SnRhS (P21/c, No. 14); PBEsol+DMFT; largest screened d-shell local moment in the paramagnetic phase: 0.000 μ_B; maximum equal-time d-shell moment: 1.210 μ_B
AlInSbAs (Pmm2, No. 25); DFT (PBEsol); computed direct band gap: 0.180 eV
2H-BaNiO3 (P63/mmc), -2% biaxial strain in the (0001) plane; DFT (r2SCAN); average volume per atom: 13 Å3/atom; vs experiment: unstrained BaNiO3 (P63/mmc): volume = 13.20 Å³/atom (diffraction)
Sr2TeSe2 (I4/mmm, No. 139), at a pressure of 3 GPa; vdW-DF-cx; electron effective mass m*: 0.27 m_e
UAsSe (I4/mmm, No. 139); SevenNet-l3i5 (machine-learned potential); bulk modulus B_0: 85 GPa; vs experiment: UAsSe (P4/nmm): bulk modulus = 99 GPa
Co2Pd2Cu3 (Imm2), +2% uniaxial strain along [100]; DFT (PBEsol); a-axis lattice constant: 2.667 Å; cell parameter along the b axis: 3.535 Å; lattice parameter c: 18.14 Å; D_calc: 10.12 g/cm3; average nearest-neighbour interatomic distance: 2.528 Å; shortest center-to-vertex distance in the Pd coordination polyhedron: 2.551 Å
PdMnFe2 (Fm-3m, No. 225); hybrid DFT (HSE06) (remark: doubtful: the cells may be in different spin or electronic states, so their differences needn't come from the stated change); density of electronic states g(E) within roughly 0.2 eV on either side of the Fermi level: 0.348 states/eV per atom; spin polarisation near the Fermi level: -28.57 %; second-order elastic constant C11: -5.71 GPa; second-order elastic constant C12: 216.9 GPa; second-order elastic constant C44: -158.0 GPa; highest spin magnetic moment among all atomic sites: 4.264 μ_B
phi-AgIn2 (I4/mcm); DFT-LDA; density of electronic states g(E) within roughly 0.2 eV on either side of the Fermi level: 0.380 states/eV per atom
Bi2Sb2Se3Te3 (P2/m, No. 10); HSE06+D3(BJ) (remark: doubtful: the gap is so narrow that the bands may be inverted); hole effective mass (harmonic mean over directions): 0.106 m_e
diiron boride (Fe2B) (I4/mcm, No. 140); rSCAN; density of electronic states g(E) within roughly 0.2 eV on either side of the Fermi level: 0.440 states/eV per atom; spin polarisation near the Fermi level: -56.56 %; highest spin magnetic moment among all atomic sites: 2.490 μ_B; vs experiment: ordered moment = 1.9 μB (tetragonal CuAl2-type, for Fe)
Al2GaZr (P4/mmm, No. 123); DFT (PBEsol); ΔH_f: -0.5 eV atom⁻¹
Re3VTe8 (R-3m, No. 166), at the lattice parameters of VMn3Te8; rev-vdW-DF2; density of electronic states g(E) within roughly 0.4 eV on either side of the Fermi level: 0.958 states/eV per atom; spin polarisation near the Fermi level: 27.58 %; highest spin magnetic moment among all atomic sites: 0.966 μ_B
AlTeF (P-1); PET-MAD-S 1.6+D3(BJ) (machine-learned potential); average volume per atom: 23 Å3/atom
Mn4FeAl2O (P-3m1); DFT (PBEsol); density of electronic states g(E) within roughly 0.2 eV on either side of the Fermi level: 0.993 states/eV per atom; spin polarisation near the Fermi level: 14.37 %; highest spin magnetic moment among all atomic sites: 2.368 μ_B
Nd2FeNiO6 (P4/mmm); PET-OMat-S (machine-learned potential) (remark: without LO-TO splitting); highest phonon wavenumber at q = 0 (without LO–TO splitting): 665 cm^-1
Pt9AuSn2 (P4/mmm), +3% biaxial strain in the (001) plane, other dimensions held; PET-OMat-S (machine-learned potential); strain energy: 34.09 meV per atom; ⟨σ_∥⟩ (tension positive): 10.19 GPa
In2BaO4 (R-3m, No. 166); r²SCAN+rVV10 (remark: doubtful); hole effective mass (harmonic mean over directions): 2.643 m_e
InAuNi4 (C2/m, No. 12), at a pressure of 5 GPa; DFT (r2SCAN); average volume per atom: 13 Å3/atom
MAX-phase GaV2C; HSE12; density of electronic states g(E) within roughly 0.2 eV on either side of the Fermi level: 0.374 states/eV per atom
SnHgAg2S2Se2 (Fmm2, No. 42); B3PW91 (remark: doubtful); imaginary part of the refractive index at 589 nm: 0.441
Zn2Cd2KAs3 (R-3m, No. 166); DFT (r2SCAN); average volume per atom: 25 Å3/atom
β-acetonitrile (C2H3N), +3% uniaxial deformation along [010]; GLLB-SC; computed energy gap: 9.8 eV
Ca3BaO12 (C2, No. 5); DFT (r2SCAN); absorption edge at α = 10 μm⁻¹: 5.146 eV; R at 589 nm: 8.579 %; index of refraction n for 589 nm light: 1.828; imaginary part of the refractive index at 589 nm: 0.000; index of refraction n for 193 nm light: 1.819; imaginary part of the refractive index at 193 nm: 0.236
trirutile magnesium tantalate, -4.5% (001) biaxial strain, out-of-plane dimension fixed; DFT-LDA; hole effective mass (harmonic mean over directions): 1.681 m_e